First-principles data

Crystal; Space group; System; measured; Theory; Remark; Result
tetragonal nickel selenide; P4_2/mmc; uniaxial ε_[001] = +3%, ε⊥ = 0; -; DFT (PBEsol); doubtful: the average over energy may be far from the value at the Fermi level itself, and can even change the other way; density of states within about 0.2 eV of the Fermi energy 0.708 states/eV per atom
rhombohedral HfZr2Ti2N5; R3m; -; -; optB86b-vdW; -; density of states within about 0.2 eV of the Fermi energy 0.365 states/eV per atom
Hf2WNb2N5; Immm; -; -; LAK; -; density of states within about 0.2 eV of the Fermi energy 0.389 states/eV per atom
rhombohedral ScNbPSe2; R3m; lattice fixed to that of ScNbPTe2; -; optB88-vdW; -; density of states within about 0.2 eV of the Fermi energy 0.535 states/eV per atom
trigonal Ge3C; P3m1; -; -; DFT (PBE); -; density of states within about 0.2 eV of the Fermi energy 0.169 states/eV per atom
rhombohedral PbSnCTe; R3m; -; -; revTPSS; doubtful; density of states within about 0.2 eV of the Fermi energy 0.198 states/eV per atom
cubic HfFe2; Fd-3m; -; -; DFT (r2SCAN); -; "density of states within about 0.2 eV of the Fermi energy 0.472 states/eV per atom; spin polarization near the Fermi level -3.83 %; maximum site-projected spin moment 2.458 μB"
Ti5Al2C3 MAX phase; -; -; -; revTPSS; -; density of states within about 0.2 eV of the Fermi energy 0.338 states/eV per atom
rhombohedral BaAg2Ga; R-3m; (0001) in-plane biaxial strain of +1.5%, no out-of-plane cell relaxation; -; DFT (PBEsol); -; "density of states within about 0.2 eV of the Fermi energy 0.572 states/eV per atom; strain energy Es 4.537 meV/atom; mean in-plane stress (negative in compression) 1.861 GPa"
PtPdNi2Ge4; Pm; -; -; DFT (PBE); doubtful: the average over energy may be far from the value at the Fermi level itself, and can even change the other way; density of states within about 0.2 eV of the Fermi energy 0.348 states/eV per atom
CsCl-type VRu; -; -; -; DFT (r2SCAN); -; "density of states within about 0.2 eV of the Fermi energy 1.545 states/eV per atom; Fermi-surface average of vF 3.133 10⁵ m/s; GH 82.89 GPa; VRH Young's modulus 225.2 GPa; elastic constant C11 347.3 GPa; elastic constant C12 224.0 GPa"
CoCu; P2/m; -; -; DFT (r2SCAN); -; "density of states within about 0.2 eV of the Fermi energy 0.538 states/eV per atom; spin polarization near the Fermi level -49.60 %; maximum site-projected spin moment 1.915 μB"
B2 LuIr; -; (001) in-plane biaxial strain of +1%, no out-of-plane cell relaxation; -; PBEsol+SOC; doubtful; "density of states within about 0.2 eV of the Fermi energy 0.206 states/eV per atom; Fermi-surface average of vF 2.243 10⁵ m/s"
Au; Fm-3m; -; shear modulus 27 GPa (fcc), Young's modulus 80 GPa (fcc, 298 K), C11 201.6 GPa (single crystal, 0 K), C12 159 GPa (fcc); DFT (r2SCAN); -; "density of states within about 0.2 eV of the Fermi energy 0.271 states/eV per atom; Fermi-surface average of vF 14.22 10⁵ m/s; GH 18.83 GPa; VRH Young's modulus 54.29 GPa; elastic constant C11 170.8 GPa; elastic constant C12 148.4 GPa"
NbWS2Se2; -; atomically thin sheet; -; DFT (PBE); -; density of states within about 0.2 eV of the Fermi energy 0.524 states/eV per atom
cubic LuY; Pm-3m; -; -; DFT (PBEsol); -; "density of states within about 0.2 eV of the Fermi energy 2.088 states/eV per atom; Fermi-surface average of vF 2.686 10⁵ m/s; energy relative to the P-6m2 phase 119.5 meV/atom"
orthorhombic InSn5; F222; (001) in-plane biaxial strain of -2%; -; DFT (PBE); -; "density of states within about 0.2 eV of the Fermi energy 0.509 states/eV per atom; strain energy Es 5.907 meV/atom; mean in-plane stress (negative in compression) -1.667 GPa"
cubic Li3Au; Fm-3m; -; -; revPBE; -; "density of states within about 0.2 eV of the Fermi energy 0.334 states/eV per atom; Fermi-surface average of vF 7.266 10⁵ m/s; GH 11.54 GPa; VRH Young's modulus 31.30 GPa; elastic constant C11 39.61 GPa; elastic constant C12 34.67 GPa"
InVP2Cl2; P-6m2; -; -; PBE+D3(BJ); -; density of states within about 0.2 eV of the Fermi energy 0.743 states/eV per atom
CrNbCSi; R3m; +2% biaxial strain in the (0001) plane; -; DFT (PBEsol); -; "density of states within about 0.2 eV of the Fermi energy 0.916 states/eV per atom; Fermi-surface average of vF 2.501 10⁵ m/s; spin polarization near the Fermi level -5.88 %; maximum site-projected spin moment 0.441 μB; strain energy Es 8.283 meV/atom; mean in-plane stress (negative in compression) 5.429 GPa"
hexagonal Ti3Bi; P6_3/mmc; (0001) in-plane biaxial strain of +2%, no out-of-plane cell relaxation; -; DFT (PBE); -; "density of states within about 0.2 eV of the Fermi energy 1.668 states/eV per atom; strain energy Es 10.40 meV/atom; mean in-plane stress (negative in compression) 4.119 GPa"
tetragonal La2MnFeO6; P4/mmm; -; -; DFT (PBE); -; "density of states within about 0.2 eV of the Fermi energy 0.310 states/eV per atom; spin polarization near the Fermi level -42.88 %; maximum site-projected spin moment 3.239 μB"
rhombohedral TaSiGe2; R3m; -; -; DFT (PBEsol); -; "density of states within about 0.2 eV of the Fermi energy 0.655 states/eV per atom; Fermi-surface average of vF 2.889 10⁵ m/s"
rhombohedral AlBNAs; R3m; -; -; LAK; -; density of states within about 0.2 eV of the Fermi energy 0.141 states/eV per atom
trigonal PtNiSi3; P3m1; -; -; DFT (LDA); -; density of states within about 0.2 eV of the Fermi energy 0.445 states/eV per atom
Nb2ReMoS8; -; sheet; -; GFN1-xTB (tight binding); -; density of states within about 0.2 eV of the Fermi energy 0.579 states/eV per atom
hexagonal ZrNbB4; P6/mmm; lattice fixed to that of TiNbB4; -; LAK; -; density of states within about 0.2 eV of the Fermi energy 0.202 states/eV per atom
trigonal V2S3Se; P3m1; lattice fixed to that of Hf2S3Se; -; DFT (PBEsol); doubtful; "density of states within about 0.2 eV of the Fermi energy 0.542 states/eV per atom; spin polarization near the Fermi level 0.24 %"
rock-salt HfN; Fm-3m; -; -; TPSS; -; density of states within about 0.2 eV of the Fermi energy 0.306 states/eV per atom
hexagonal Hf6CoBi2; P-62m; (0001) in-plane biaxial strain of +3%; -; MS2; -; density of states within about 0.2 eV of the Fermi energy 0.663 states/eV per atom
TaNbMo2Se8; -; sheet, -0.75% uniaxial strain in its plane, at right angles to a shortest lattice vector; -; DFT (LDA); -; density of states within about 0.2 eV of the Fermi energy 0.626 states/eV per atom
orthorhombic VNbO4; Cmmm; -; -; DFT (PBEsol); -; "density of states within about 0.2 eV of the Fermi energy 0.564 states/eV per atom; spin polarization near the Fermi level 82.70 %; maximum site-projected spin moment 1.485 μB"